With HSE06@PBE, we obtain for monoclinic Li$_{2}$SnGeN$_{2}$O$_{2}$ (space group No. 7) a calculated VBM–CBM gap of 3.6 eV.

With PET-MAD-S 1.6 (machine-learned potential), we obtain for orthorhombic molybdenum tungsten oxide (MoW$_{2}$O$_{9}$) (space group No. 65) a volume of 15 Å³ per atom.

Calculations on Bi substituting for Te in a sheet of HfSTe (14.3% Bi) with PBE (remark: doubtful) yield a vacuum work function of 4.8 eV.

With PBE, we obtain for the (100) facet of monoclinic lanthanum lutetium sulfide (LaLuS$_{3}$) (space group No. 11) (13.7 Å film) a ⟨d$_{NN}$⟩ of 2.694 Å, a slab thickness d between the centres of the outermost atoms of 13.30 Å and a minimum atomic pair distance r$_{min}$ of 2.520 Å.

Calculations on orthorhombic VCrO$_{2}$Cl$_{2}$ (space group No. 25) with LDA+U yield a lowest optical-branch frequency at the BZ center (negative for an imaginary mode) of 72.20 1/cm.

With PBEsol, we obtain for the (010) surface of PdAuSn8 (space group C222) (17.6 Å film) (remark: doubtful: it includes the strain energy of another functional's geometry) a specific surface energy of 0.4 J/m^2.

Calculations on tetragonal sodium lanthanum oxide (space group No. 141) with PBE yield a length of lattice vector a of 4.817 Å, a lattice parameter c of 11.53 Å, a mass density of 4.812 g/cm3, a ⟨d$_{NN}$⟩ of 2.443 Å and a minimum atomic pair distance r$_{min}$ of 2.443 Å. Experimentally, it has a = 4.8, c = 11.29 Å (α-LiFeO2 type).

Calculations on orthorhombic Ag$_{2}$GeS$_{3}$ (100) (space group No. 36) (11.7 Å film) with LAK yield a calculated VBM–CBM gap of 1.7 eV. When bulk Ag2GeS3 (Cmc21) is measured, the band gap is 2.04 eV (powder, UV-vis diffuse reflectance).

Calculations on a neutral In vacancy in chalcopyrite lithium indium diselenide (32-atom cell) with PBEsol (remark: doubtful: the moment doesn't fit the electron count, so bands are partly filled on this k-mesh) yield a total spin moment m$_{s}$ of the cell of 0.877 μB and a maximum site-projected spin moment of 0.155 μB.

Calculations on a 2D sheet of rhombohedral indium monoselenide (space group No. 160) (1 layer) with PBE+D3(BJ) yield an energy of cleavage of 0.3 J/m^2.

With r2SCAN, we obtain for B2 ZrRu (110) (space group No. 221) (13.7 Å film) a specific surface energy of 2.3 J/m^2.

Calculations on vanadium at the Mo position in cubic potassium molybdate (space group No. 227) (25% V) with PBE yield a total spin moment m$_{s}$ of the cell of 1 μB and a maximum site-projected spin moment of 0.289 μB.

With r2SCAN, we obtain for the (11-20) surface of NbTiN2 (space group P3m1) (8.0 Å film) a vacuum work function of 3.5 eV.

With PBEsol, we obtain for orthorhombic iron diselenide (010) (11.6 Å film) (remark: doubtful: it includes the strain energy of another functional's geometry) a specific surface energy of 1.2 J/m^2.

Calculations on HfTiSiGeO8 (space group I-4m2) with PBE yield a static ε$_{r}$ of 26.

With MS2, we obtain for a neutral Sn vacancy (next to 4 Sn) in trigonal ordered Sn$_{0.5}$Ge$_{0.5}$ (space group No. 156) (32-atom cell, Sn-rich) (remark: doubtful: it includes the strain energy of another functional's geometry) an energy of formation of 1.1 eV.